formula & symmetry & system & method & remark & result & observed \\
\hline
cubic SnNi2Ru & Fm-3m, cubic & - & PBE+rVV10L & - & theoretical band-gap energy 0.00 eV & - \\
trigonal AlGa2Sb3 & P3m1, trigonal & - & PBE+D3(BJ) & - & volume 28.8 Å3/atom & - \\
trigonal HgCdS2 & P3m1, trigonal & - & PET-OMAD-S (machine-learned potential) & without LO-TO splitting & highest Γ-point phonon frequency 289 cm^-1 & - \\
trigonal AlB5N6 & P3m1, trigonal & +2% [1-100] uniaxial strain, lateral dimensions fixed & GFN1-xTB (tight binding) & - & E_strain 5.343 meV atom⁻¹; applied uniaxial stress (σ > 0 for tension) 12.41 GPa & - \\
Pb2SSe & - & nanosheet, biaxially strained in plane by +0.5% & revPBE & - & ionization potential (IP) 4.52 eV & - \\
SnSb2Te4 & - & nanosheet & HSE06@PBE & - & electron affinity (EA) 4.17 eV & - \\
FeAl & Pm-3m & +2% uniaxial strain along [001] & DFT (r2SCAN) & - & volume 11.5 Å3/atom & unstrained FeAl (Pm-3m): volume = 12.32 Å³/atom (diffraction) \\
rhombohedral SnSi4C5 & R3m, rhombohedral & under biaxial strain of -1.5% in the (0001) plane & hybrid DFT (HSE06) & - & theoretical band-gap energy 1.33 eV & - \\
hexagonal CuBr & P6_3mc, hexagonal & - & DFT-PBEsol & - & formation energy per atom -0.34 eV/atom & CuBr (sphalerite, F-43m): formation enthalpy = -104.6 kJ/mol \\
SnSSe & - & sheet, +2.4% uniaxial strain along a shortest lattice vector, other dimensions held & MACE-MPA-0+D3(BJ) (machine-learned potential) & - & E_strain 4.509 meV atom⁻¹; uniaxial stress (tension positive) 1.441 N/m & - \\
TaSn & P-3m1 & - & BLYP & doubtful & density of states within about 0.2 eV of the Fermi energy 0.642 states/eV per atom & - \\
Al3GaO6 & R3 & - & DFT (LDA) & - & volume 8.6 Å3/atom & - \\
rhombohedral TiZrPb2O6 & R3m, rhombohedral & under biaxial strain of +0.8% in the (0001) plane & DFT-PBEsol & - & a-axis length 5.753 Å; cell length c 14.08 Å; calculated density 8.019 g/cm^3; average nearest-neighbor distance ⟨dNN⟩ 2.060 Å; shortest O nearest-neighbour distance 1.895 Å; longest O bond length in the first coordination shell 2.072 Å & - \\
trigonal CdMgS2 & P3m1, trigonal & - & HSE06@PBE & - & theoretical band-gap energy 3.07 eV & - \\
rhombohedral Mo2Zr3N5 & R-3m, rhombohedral & - & DFT-PBEsol & - & volume 11.0 Å3/atom & - \\
trigonal Al2In4As3Sb3 & P3m1, trigonal & - & PET-OMat-S (machine-learned potential) & - & bulk modulus 45 GPa & - \\
monoclinic VRb4SbO5 & Cm, monoclinic & - & PBE+U & - & volume 25.5 Å3/atom & - \\
Mn2Dy2O7 pyrochlore & - & - & PBE+U & - & formation energy per atom -2.90 eV/atom & - \\
rhombohedral GaBiO3 & R-3, rhombohedral & - & DFT-PBEsol & - & electron band mass 0.96 m_0 & - \\
cubic ZrN & - & under biaxial strain of +3% in the (001) plane & DFT-PBEsol & without LO-TO splitting & highest Γ-point phonon frequency 520 cm^-1 & - \\
Li6CuAl & P-6m2 & - & r2SCAN+D3(BJ) & - & density of states within about 0.2 eV of the Fermi energy 0.359 states/eV per atom & - \\
monoclinic ZrGeO4 & P2_1/m, monoclinic & - & rigid-ion Morse (force field) & doubtful: it relaxed to a cell whose proportions differ from the given one's by over 8% & bulk modulus 151 GPa & ZrGeO4 (I41/a): bulk modulus = 238 GPa (high-pressure angle-dispersive powder X-ray diffraction) \\
MnAg3 & Pmm2 & - & DFT-PBEsol & - & net magnetic moment μ 1.00 Bohr magnetons per atom & - \\
monoclinic Cd4Sn2Se3Te3 & Cm, monoclinic & using the Sn2Ge4Se3Te3 cell parameters & DFT-PBEsol & - & average nearest-neighbor distance ⟨dNN⟩ 2.837 Å; Cd-site bond distance averaged over the first neighbor shell 2.912 Å & - \\
tetragonal Hf2SrBaO6 & P4/mmm, tetragonal & under biaxial strain of +1% in the (001) plane & DFT-PBE & - & volume 14.7 Å3/atom & - \\
V3SSe2Te3 & - & nanosheet, using the Pt3SSe2Te3 cell parameters & rev-vdW-DF2 & - & average nearest-neighbor distance ⟨dNN⟩ 2.598 Å; separation of the outermost nuclei along the surface normal 14.10 Å; mean V-site bond distance (CN = 6) 2.654 Å & - \\
GaInS2 & - & nanosheet, using the InGaSe2 cell parameters & DFT (r2SCAN) & doubtful & electron affinity (EA) 4.92 eV & - \\
trigonal InScYN3 & P3m1, trigonal & - & GW (G0W0@PBE) & - & theoretical band-gap energy 1.98 eV & - \\
SnSi5Ge6 & P3m1 & - & HSEsol & doubtful: the step to a band edge, which was taken from another method's bands, may not hold here & theoretical band-gap energy 0.37 eV & - \\
MnFePdNi & P4mm & - & SevenNet-0 (machine-learned potential) & - & lowest optical phonon frequency at Γ (imaginary shown as negative) 89.00 cm^-1 & - \\
monoclinic Al6GaNAs6 & Cm, monoclinic & - & rSCAN & doubtful: it includes the strain energy of another functional's geometry & formation energy per atom -0.62 eV/atom & - \\
4H-SiC & P6_3mc, hexagonal & under biaxial strain of +1.5% in the (0001) plane & non-SCC DFTB (tight binding) & without LO-TO splitting & highest Γ-point phonon frequency 776 cm^-1 & unstrained SiC (3-layer polytype, F-43m): highest zone-centre phonon = 795 cm⁻¹ (Raman) \\